Simulation summary

PdNiZn2 (P4/mmm), -1.6% uniaxial strain along [110] / GGA-PBE / electronic density of states near the Fermi level (within about 0.2 eV): 0.494 states/eV per atom / ⟨vF⟩: 5.336 10⁵ m/s / E_strained − E_unstrained: 0.467 meV per atom / uniaxial tensile stress (negative in compression): 0.224 GPa
La2CdSe4 (#122) / revPBE+D3(BJ) (remark: doubtful: it includes the strain energy of another functional's geometry) / formation energy from the elements: -1.63 eV/atom
gallium nitride (#194) / PET-MAD-S 1.6 (machine-learned potential) / total energy per atom referenced to the wurtzite (B4) structure: 618.0 meV per atom
SnZnO2 (#99), at 4.5 GPa / HSEsol / theoretical lowest direct bandgap: 2.255 eV
La2CCl (R-3m) / r²SCAN (remark: doubtful: it includes the strain energy of another functional's geometry) / formation energy from the elements: -1.29 eV/atom
Li2Mn3TaO8 (#12) / GGA-PBE / cell volume per atom: 11.1 Å³/atom
alpha-MgCl2 (R-3m), at 1 GPa / BLYP+D3(BJ) / theoretical lowest direct bandgap: 5.636 eV; vs observed: MgCl2 (R-3m) at ambient pressure: band gap 9.2 eV
Zr2Nb3N5 (#166), on the lattice of Ti2Nb3N5 / r²SCAN+D3(BJ)-ATM / theoretical energy gap: 0.00 eV
MoSeTe, sheet, +2.4% uniaxial strain in its plane, at right angles to a shortest lattice vector / GGA-PBE / unit-cell edge length a: 3.421 angstrom / b lattice parameter: 6.081 angstrom / mean nearest-neighbour (NN) spacing: 2.614 angstrom / out-of-plane distance between the outermost atoms: 3.630 angstrom / d_min(Mo–first shell): 2.558 angstrom / longest Mo bond length in the first coordination shell: 2.755 angstrom
LiAgF2 (Cm), -2.4% uniaxial strain along [100] / GGA-PBEsol / E_strained − E_unstrained: 1.135 meV per atom / uniaxial tensile stress (negative in compression): -1.200 GPa
GaAl2N3 (#164) / LDA / theoretical lowest direct bandgap: 3.864 eV; vs observed: GaAl2N3 (alloy, P63mc): band gap 4.87 eV (film, optical transmittance and reflectance)
HfSSe, two-dimensional (2D) nanosheet / r²SCAN / formation energy from the elements: -1.68 eV/atom
CaCuOSe (Pmmm) / PBE+D4 / min. optical phonon freq. at Γ (imag. as negative): -160.7 cm^-1
aluminum nitride (#187), started as WC type / GGA-PBE (remark: doubtful: it includes the strain energy of another functional's geometry) / energy relative to the P-6m2 phase: 363.3 meV per atom
Hf4SO7 (#1), -2% uniaxial strain along [010] / LDA / unit-cell edge length a: 5.128 angstrom / b lattice parameter: 5.044 angstrom / c: 5.362 angstrom / D_calc: 10.40 g/cm^3 / mean nearest-neighbour (NN) spacing: 2.080 angstrom / d_min(Hf–first shell): 1.977 angstrom
AgAlSeS (#24), -1% biaxial strain in the (001) plane / GGA-PBE / cell volume per atom: 23.2 Å³/atom
Al2Cu (#164), +0.5% uniaxial strain along [1-100] / GGA-PBE / electronic density of states near the Fermi level (within about 0.2 eV): 0.243 states/eV per atom / ⟨vF⟩: 10.05 10⁵ m/s
TaSnS4, two-dimensional (2D) nanosheet / GGA-PBEsol / WF: 5.50 eV
CsRb2CoF6 (#2) / r²SCAN / net magnetic moment μ: 0.40 μB/atom
GeSi2C2Sn (Imm2) / MACE-MPA-0 (machine-learned potential) (remark: doubtful: it relaxed to a cell whose proportions differ from the given one's by over 8%) / formation energy from the elements: 0.19 eV/atom
Al4AsSb3 (Cmmm) / LDA / electronic density of states near the Fermi level (within about 0.2 eV): 0.445 states/eV per atom
Sc2In2AlGaN6 (Pm), -0.5% biaxial strain in the (010) plane / PET-MAD-S 1.6 (machine-learned potential) / cell volume per atom: 10.8 Å³/atom
InAlSn2O6 (#146), +1% biaxial strain in the (0001) plane / PET-OMat-S+D3(BJ) (machine-learned potential) / E_strained − E_unstrained: 2.084 meV per atom / average in-plane stress (σxx + σyy)/2 (tensile > 0): 2.691 GPa
tetragonal lanthanum dicarbide, +1.6% uniaxial strain along [001] / r²SCAN / cell volume per atom: 17.3 Å³/atom; vs observed: unstrained LaC2 (I4/mmm): volume 16.95 Å³/atom (diffraction)